Calculated properties

Formula	Space group	Theory	Result	measured
PtSc2 (010) surface	Pnma	r2SCAN meta-GGA	surface energy per unit area 1.5 J/m2	-
alpha-sodium metavanadate	C2/c	r2SCAN meta-GGA	average volume per atom 14 Å3/atom	NaVO3 (Cc): volume 13.74 Å³/atom (diffraction)